Simulation summary

Formula; Space group; Case; Theory; Remark; net magnetic moment μ [μB per atom]; measured
MnIrO4; P2/m; +1% biaxial strain in the (100) plane; LDA; -; 0.39; -
cubic BaFeO3; Pm-3m; +2.4% uniaxial strain along [111], other dimensions held; optPBE-vdW; -; 0.71; unstrained BaFeO3 (cubic perovskite, Pm-3m): saturation moment per atom = 0.7 μB (powder, in a saturating field, magnetisation)
gamma′-TiCo3; -; +3% biaxial strain in the (110) plane, other dimensions held; MVS; doubtful; 0.70; -
Co2NiGa; P4/mmm, tetragonal; -; PBEsol; -; 0.73; -
Co3Ge2S2; R-3m; +4.5% shear strain between [0001] and [1-100]; AM05; -; 0.00; -
CoZn8; P-62m; -; LDA; -; 0.04; -
Fe2IrAl3; P4/mmm, tetragonal; -; vdW-DF2; -; 0.18; -
Fe2WCSn; P4/mmm, tetragonal; +1% biaxial strain in the (001) plane; PBEsol; -; 0.71; -
Nb2Fe3Co; P63/mmc; at 8 GPa; GAM; -; 1.43; -
GaFe; P4/mmm, tetragonal; on the lattice of PtFe; r²SCAN; -; 0.00; -
Ni3In; P63/mmc, hexagonal; -; HSEsol; -; 0.41; -
UFe4C4; I4/m, tetragonal; -; HSE06; -; 0.76; -
CrHg3; I4/mmm; -; WC; not the ground state; 0.00; -
Sr2NiO2Cl2; I4/mmm, tetragonal; spins ferromagnetic; HSE06; doubtful: the run may have ended in a false, metastable or unconverged electronic or spin state; 0.00; -
Ti4NbCo5; P4/mmm, tetragonal; -; rMS-RPBEl; -; 0.38; -
MnPtPdNi5; P4/mmm, tetragonal; -; PBEsol; -; 0.74; -